BaSrPdAg (space group No. 38); MS1; density of states within about 0.2 eV of the Fermi level: 0.510 states/eV per atom; mean Fermi velocity: 4.942 10⁵ m/s
SrMn2As2 (space group P-3m1); DFT-PBEsol (remark: not the ground state); density of states within about 0.2 eV of the Fermi level: 0.741 states/eV per atom; spin polarisation near the Fermi level: -0.10 %; largest spin moment on one atom: 2.324 μB; vs expt.: SrMn2As2 (trigonal CaAl2Si2-type, P-3m1): ordered moment = 3.6 μB (for Mn, neutron diffraction)